DFT results

Mg4SSe2Te in Pm, #6 was studied in PET-OMat-S (machine-learned potential), where its B0 equals 43 GPa. Within GFN1-xTB (tight binding), GeSi3C4 in P3m1, #156 is found to have a B0 of 194 GPa. Within PET-OMAD-S (machine-learned potential), YSc3AlN5 in Cm, #8 is found to have a B0 of 189 GPa. Within PET-MAD-S 1.6 (machine-learned potential), In2AlPSb2 in I-4m2, #119 is found to have a B0 of 51 GPa. Within DFT (LDA), rock-salt MgTe (started as P3221) is found to have a B0 of 53 GPa. Y2Sc2InN5 in Cm was studied in PET-OMat-S (machine-learned potential), where its B0 equals 163 GPa. NbAs in I41md was studied in PET-OMat-S (machine-learned potential), where its B0 equals 161 GPa. Measurements on NbAs (I41md) find a bulk modulus of 180 GPa (tetragonal, high-pressure XRD). LiInO2 in P-6m2, #187 was studied in MACE-MPA-0 (machine-learned potential), where its B0 equals 118 GPa.